First-principles data

Q: What does BEEF-vdW give for Al2Ag3Cu3 [P-62m] (on the lattice of Au3Ag3Al2)?
A: The average DOS within approximately ±0.2 eV of the Fermi level is 0.263 states/eV per atom.

Q: What does r²SCAN+D3(BJ) give for K2PF5 [I4mm] (remark: without LO-TO splitting)?
A: The highest-frequency Γ mode without LO–TO splitting is 721 cm⁻¹.

Q: What does GGA-PBEsol give for WY6O12 [R-3] (-2.4% uniaxial strain along [0001])?
A: The strain-induced change in total energy is 5.522 meV per atom and the uniaxial stress (tension positive) is -5.641 GPa.

Q: What does PET-OMAD-S (machine-learned potential) give for Cu2InYO4 [P2/m]?
A: The average volume per atom is 14.4 A^3/atom.

Q: What does SevenNet-0 (machine-learned potential) give for TiCaB4 [P6/mmm]?
A: The elastic constant C44 is 107.2 GPa, the Poisson's ratio from the Hill-averaged bulk and shear moduli is 0.287, the polycrystalline longitudinal sound velocity is 10.82 km/s, the aggregate shear-wave velocity VS is 5.909 km/s and the ΘD (elastic) is 903.4 K.

Task: estimate the GGA-PBEsol result for Zr2TiOs3 [P-3m1].
Answer: density 13.64 g cm⁻³, average nearest-neighbor distance ⟨dNN⟩ 2.730 angstrom, lattice constant a 4.507 angstrom, lattice constant c 5.541 angstrom, average nearest-neighbor distance around Ti (CN = 8) 2.755 angstrom and average nearest-neighbor distance around Zr (CN = 8) 2.768 angstrom

Q: What does HSE06 hybrid DFT give for Ag2Li2SeTe [P-6m2]?
A: The calculated band gap Eg is 0.48 eV.

Task: estimate the DFT-LDA result for Cu4Zn2Ca [I4/mmm].
Answer: enthalpy of formation -0.14 eV per atom

Task: estimate the DFT-LDA result for half-Heusler IrTiAs [F-43m].
Answer: enthalpy of formation -0.83 eV per atom

Q: What does r2SCAN meta-GGA give for Rb2KIrO6 [Fm-3m]?
A: The strong optical absorption onset E_onset at 10 μm⁻¹ is 1.486 eV, the reflectance at 589 nm is 59.57 %, the 589 nm refractive index is 2.240, the extinction coefficient k at 589 nm is 3.415, the 193 nm refractive index is 2.477 and the extinction coefficient k at 193 nm is 0.125.

Task: estimate the evGW@r²SCAN result for ZnCa2BaO4 [Cmmm].
Answer: calculated band gap Eg 4.44 eV

Task: estimate the DFT-LDA result for Ga2In3P2Sb3 [R3m].
Answer: calculated band gap Eg 0.00 eV

Task: estimate the r2SCAN meta-GGA result for SnFeNbLi [F-43m].
Answer: average volume per atom 14.3 A^3/atom

Task: estimate the SOGGA result for Hf5S3Se5Te2 [P3m1] (+4.5% biaxial strain in the (0001) plane, other dimensions held).
Answer: average DOS within approximately ±0.4 eV of the Fermi level 0.224 states/eV per atom

Q: What does HISS give for AlPt3 [P-6m2] (remark: doubtful)?
A: The average band velocity magnitude at EF is 9.553 10⁵ m/s.

Q: What does GFN1-xTB (tight binding) give for AlGa3PAs3 [Pmm2] (+0.5% biaxial strain in the (001) plane)?
A: The strain-induced change in total energy is 0.300 meV per atom and the half-trace of the in-plane stress tensor (compression negative) is 0.412 GPa.

Q: What does HSE06 hybrid DFT give for InGa3Sb3As [Pm]?
A: The enthalpy of formation is -0.27 eV per atom.

Task: estimate the MACE-MPA-0 (machine-learned potential) result for Sr2BiSbO6 [C2/m].
Answer: bulk modulus 119 GPa

Q: What does MACE-MPA-0 (machine-learned potential) give for MgBaS2O8 [P-3m1]?
A: The min. optical phonon freq. at Γ (imag. as negative) is -79.20 cm⁻¹.

Task: estimate the AM05 result for NbNi2 [Immm].
Answer: enthalpy of formation -0.26 eV per atom

Q: What does vdW-DF-C09 give for AlLaS2 [P2_1/m] (remark: doubtful: it includes the strain energy of another functional's geometry)?
A: The enthalpy of formation is -1.68 eV per atom.

Q: What does GGA-PBEsol give for NbBaSbO6 [Cm]?
A: The Voigt–Reuss–Hill shear modulus is 37.66 GPa, the Hill-averaged Young's modulus is 98.08 GPa, the maximum phonon frequency at Γ (simulation cell) is 822.4 cm⁻¹, the enthalpy of mixing ΔH_mix from the C2/m end members BaNb2O6 and BaSb2O6 is 21.94 meV per atom, the Poisson's ratio from the Hill-averaged bulk and shear moduli is 0.302 and the polycrystalline longitudinal sound velocity is 5.035 km/s.

Task: estimate the AM05 result for Ca2O2Cl3 [C2/m] (-3% uniaxial strain along [100]).
Answer: average DOS within approximately ±0.2 eV of the Fermi level 0.660 states/eV per atom

Task: estimate the MACE-MPA-0+D3(BJ) (machine-learned potential) result for Ca4ZnO5 [I4].
Answer: average volume per atom 13.0 A^3/atom

Q: What does r2SCAN meta-GGA give for Sn2SSeTe2 [C2] (remark: doubtful)?
A: The electron band mass is 0.14 m₀.

Q: What does r²SCAN+D3(BJ)-ATM give for SbScS2Te [Cm]?
A: The calculated band gap Eg is 0.92 eV.

Task: estimate the DFT-LDA result for CsAlC2O6 [R-3].
Answer: calculated minimum direct energy gap 4.750 eV

Q: What does HSE06 hybrid DFT give for SnAu2Sc [I4/mmm] (remark: doubtful: it includes the strain energy of another functional's geometry)?
A: The enthalpy of formation is -0.59 eV per atom.

Q: What does AM05 give for AuCaO2 [C2/m]?
A: The calculated band gap Eg is 1.54 eV.

Task: estimate the HSEsol result for C54-TiSi2 (-1.2% uniaxial strain along [100]).
Answer: average volume per atom 13.5 A^3/atom
Experimentally, unstrained TiSi2 (Fddd) has a volume of 14.14 Å³/atom (diffraction).

Q: What does r²SCAN+SOC give for Rb2TeBr4 [I4/mmm] (remark: doubtful)?
A: The reciprocal of the direction-averaged inverse hole effective mass is 6.878 m₀.

Task: estimate the GGA-PBEsol result for Pt3ZnY2 [R-3m].
Answer: enthalpy of formation -1.03 eV per atom